Simulation summary

compound & space group & system & functional & atomic volume [Å³ per atom] & observed \\
\hline
rock-salt PbSe & Fm-3m, No. 225 & - & GGA-PBEsol & 28.3 & volume = 28.71 Å³/atom (diffraction) \\
lead zinc telluride (PbZnTe2) & R-3m, No. 166 & - & PET-OMat-S (machine-learned potential) & 29.3 & - \\
modderite (CoAs) & - & +1.5% biaxial strain in the (001) plane & SevenNet-l3i5 (machine-learned potential) & 13.6 & unstrained CoAs (Pnma): volume = 13.52 Å³/atom (diffraction) \\
MnCo4Ni3 & P-4m2 & -2% uniaxial strain along [001] & MACE-MPA-0 (machine-learned potential) & 11.1 & - \\
TaCSi & P3212, No. 153 & - & PET-OMat-S (machine-learned potential) & 12.3 & - \\
TlAuNAs & R3m & at 3 GPa & r²SCAN & 20.0 & - \\
magnesium hafnium antimonide (MgHfSb2) & R-3m, No. 166 & - & LDA & 24.2 & - \\
Mo5B2Si & I4/mcm & +2.4% biaxial strain in the (001) plane & GGA-PBEsol & 12.7 & unstrained Mo5B2Si (I4/mcm): volume = 12.47 Å³/atom (diffraction) \\